{"formula": "tetragonal VSe₂", "sg": "P4₂/mnm, tetragonal", "xc": "r²SCAN", "remark": "doubtful: it relaxed to a cell whose proportions differ from the given one's by over 8%; without LO-TO splitting", "ω_max(Γ) [cm^-1]": 248}
{"formula": "Sc2HfPt3", "sg": "Immm", "xc": "r2SCAN+SOC", "ΔEf [eV/atom]": -1.27}
{"formula": "trigonal HgZn₃Se₃Te", "sg": "P3m1, trigonal", "xc": "DFT-LDA", "volume per atom [Å3/atom]": 24.2}
{"formula": "zinc-blende ZnSe", "sg": "F4̄3m, cubic", "xc": "r²SCAN", "remark": "without LO-TO splitting", "ω_max(Γ) [cm^-1]": 204, "experiment": "highest zone-centre phonon 205 cm⁻¹ (zinc blende, powder, 300 K, Raman scattering)"}